Al₃InMg₃O₁₂Sc₂ (Cm), biaxial ε∥ = +1.5%, (001) plane; PET-OMat-S (machine-learned potential); V/N 11 Å³ per atom
Ge₅Sn₃ (Pm); DFT-PBEsol; V/N 27 Å³ per atom
B₃GaN₄ (C2/m); r2SCAN+D3(BJ); V/N 10 Å³ per atom
RuS₃Sr (Imma); MACE-MPA-0 (machine-learned potential) (remark: doubtful: it relaxed to a cell whose proportions differ from the given one's by over 8%); V/N 20 Å³ per atom
tungsten phosphide (P-6m2); r2SCAN+SOC; V/N 14 Å³ per atom; vs measured: WP (Pnma): volume = 14.39 Å³/atom (diffraction)
BaO₆SrZr₂ (P4/mmm), P = 4.5 GPa; PET-OMat-S (machine-learned potential); V/N 14 Å³ per atom
Au₂PbS₃ (Cc), +0.5% axial strain in the [010] direction; DFT-PBE; V/N 35 Å³ per atom
Al4SbAs3 (P-43m); BLYP; V/N 26 Å³ per atom
As₃In₇NP₃ (Imm2); GFN1-xTB (tight binding); V/N 25 Å³ per atom
GeSSnTe (R3m); CHGNet 0.3.0 (machine-learned potential); V/N 27 Å³ per atom
C₂TiZr (P6₃mc); PET-MAD-S 1.6 (machine-learned potential); V/N 13 Å³ per atom
B2NP (P3m1); GFN1-xTB (tight binding); V/N 9 Å³ per atom